DFT results

TiVO4 (P21/m) (-2% uniaxial strain along [010]) was studied in DFT-PBEsol, where its largest atomic spin magnetic moment equals 0.649 μB, its strain energy equals 1.596 meV per atom and its applied uniaxial stress (σ > 0 for tension) equals -1.465 GPa.

tetragonal Rb3Fe2CoF9 (P4/mmm, tetragonal) was studied in DFT-r2SCAN, where its largest atomic spin magnetic moment equals 3.770 μB.

Within DFT-r2SCAN, FeSbO4 (F222) (+2.4% biaxial strain in the (100) plane) is found to have a largest atomic spin magnetic moment of 3.848 μB, a strain energy of 14.35 meV per atom and an average of the two in-plane principal stresses (tension taken as positive) of 7.419 GPa.

orthorhombic Eu2CdP2 (Cmc2_1, orthorhombic) was studied in PBE+U, where its largest atomic spin magnetic moment equals 6.730 μB.

Within PBE+U, Li2MnO2 (P-3m1) is found to have a largest atomic spin magnetic moment of 4.538 μB.

Within DFT-PBE, rhombohedral Li2NiMn3O8 (R-3m, rhombohedral) ((0001) in-plane biaxial strain of +1%) (remark: not the ground state) is found to have a largest atomic spin magnetic moment of 2.468 μB, a strain energy of 1.755 meV per atom and an average of the two in-plane principal stresses (tension taken as positive) of 2.794 GPa. Experiment gives LiNi0.5Mn1.5O4 (P4332) an ordered moment of 2.8 μB (for Mn, at 5 K, by neutron diffraction, on a powder).

CuFeV2O6 (R3) was studied in PBE+U, where its largest atomic spin magnetic moment equals 4.290 μB.

rhombohedral CuCo5O8 (R-3m, rhombohedral) was studied in PBE+U, where its largest atomic spin magnetic moment equals 2.600 μB.

Within DFT-r2SCAN, monoclinic Na3NiP2O8 (C2/c, monoclinic) is found to have a largest atomic spin magnetic moment of 1.510 μB.

Within DFT-PBE, a freestanding sheet of CoCl2 is found to have a largest atomic spin magnetic moment of 2.513 μB.

tetragonal MnOsAl4 (P4/mmm, tetragonal) was studied in DFT-PBE, where its largest atomic spin magnetic moment equals 1.890 μB.

orthorhombic AuFeOTe (Cmme, orthorhombic) ((001) in-plane biaxial strain of -2.25%) was studied in DFT-PBE, where its largest atomic spin magnetic moment equals 3.075 μB, its strain energy equals 10.97 meV per atom and its average of the two in-plane principal stresses (tension taken as positive) equals -4.212 GPa.

SbFeO3 (R3c) (+2.25% shear strain between [11-20] and [0001]) was studied in PBE+U, where its largest atomic spin magnetic moment equals 4.181 μB.

Within DFT-PBE, tetragonal Zr4Fe4Si5P2 (I4/mmm, tetragonal) is found to have a largest atomic spin magnetic moment of 0.000 μB.

CuV4O11 (Cm) was studied in PBE+U, where its largest atomic spin magnetic moment equals 0.580 μB.

Within DFT-PBEsol, LiTiV2O6 (Cm) is found to have a largest atomic spin magnetic moment of 1.454 μB.

trigonal CuCoFeF6 (P321, trigonal) was studied in PBE+U, where its largest atomic spin magnetic moment equals 3.760 μB.

Within mBJ, monoclinic Na3MnCPO7 (P2_1/m, monoclinic) (-0.8% [010] uniaxial strain) is found to have a largest atomic spin magnetic moment of 4.590 μB.

RbVF3 (Pm-3m) was studied in DFT-PBE, where its largest atomic spin magnetic moment equals 2.647 μB.

tetragonal Pb2TiTaO6 (P4/mmm, tetragonal) (-1% [100] uniaxial strain) was studied in DFT-PBEsol (remark: doubtful), where its largest atomic spin magnetic moment equals 0.322 μB.

Within optB86b-vdW+U, rhombohedral RbNiP3O9 (R3, rhombohedral) (in the KNiP3O9 lattice) is found to have a largest atomic spin magnetic moment of 1.818 μB.

CdFeSSe (Cm) was studied in DFT-r2SCAN, where its largest atomic spin magnetic moment equals 3.282 μB.

cubic FeTe (Fm-3m, cubic) was studied in DFT-HSE06 (remark: not the ground state), where its largest atomic spin magnetic moment equals 3.463 μB. Experiment gives FeTe (P4/nmm) an ordered moment of 2 μB (for Fe, approximate, slightly off-stoichiometric).

Within DFT-PBE, hexagonal Zr2Co3Ge (P6_3/mmc, hexagonal) is found to have a largest atomic spin magnetic moment of 0.000 μB.